First-principles data

With DFT (r2SCAN), we obtain for Ta3WC4 in R-3m a density of states within about 0.2 eV of the Fermi energy of 0.323 states/eV per atom.
Calculations on cubic perovskite PbZrO3 with AM05 (remark: doubtful: it includes the strain energy of another functional's geometry) yield an enthalpy of formation of -2.50 eV atom⁻¹.
As measured, BiScO3 (C2) has a volume of 13.73 Å³/atom (diffraction). With DFT (r2SCAN), we obtain for the bismuth scandium oxide BiScO3 in Pnma an average volume per atom of 13.1 Å3/atom.
In experiments on unstrained NbCr2 (Fd-3m), the volume is 14.13 Å³/atom (diffraction). With DFT-PBE, we obtain for C15 NbCr2 in Fd-3m (+3% biaxial strain in the (001) plane) an average volume per atom of 14.2 Å3/atom.
With revTPSS, we obtain for intermetallic AuNi6Al in P4/mmm a density of states within about 0.2 eV of the Fermi energy of 1.024 states/eV per atom, a spin polarization around the Fermi energy of -50.77 % and a largest atomic spin magnetic moment of 0.416 μ_B.
Experimentally, Hf (P63/mmc) has a Debye temperature of 252 K (low-temperature value). Calculations on ω-Hf with DFT (LDA) yield an elastic Debye temperature θ_D of 253.7 K.
With PBE+U, we obtain for MnZn7Ge4O16 in P-1 an enthalpy of formation of -1.92 eV atom⁻¹.
Calculations on the barium aluminum silicide Ba3Al2Si2 in Immm (+3% biaxial strain in the (100) plane) with MS2 yield a density of states within about 0.2 eV of the Fermi energy of 0.423 states/eV per atom.
With DFT-PBEsol, we obtain for ordered Zn0.5Hg0.5S0.5Se0.5 in R3m (+1% uniaxial strain along [11-20]) an average volume per atom of 23.9 Å3/atom.
Calculations on TiSiC2 in P3m1 with DFT-PBE (remark: doubtful: it includes the strain energy of another functional's geometry) yield an enthalpy of formation of -0.15 eV atom⁻¹.
Calculations on AlIn2GaAs4 in P-42m (+1.6% uniaxial strain along [001], other dimensions held) with SevenNet-l3i5 (machine-learned potential) yield a strain energy of 1.774 meV/atom and a tension-positive uniaxial stress of 1.326 GPa.
Calculations on Ga2ScBN4 in P-6m2 with RPBE (remark: doubtful: it includes the strain energy of another functional's geometry) yield an enthalpy of formation of 0.06 eV atom⁻¹.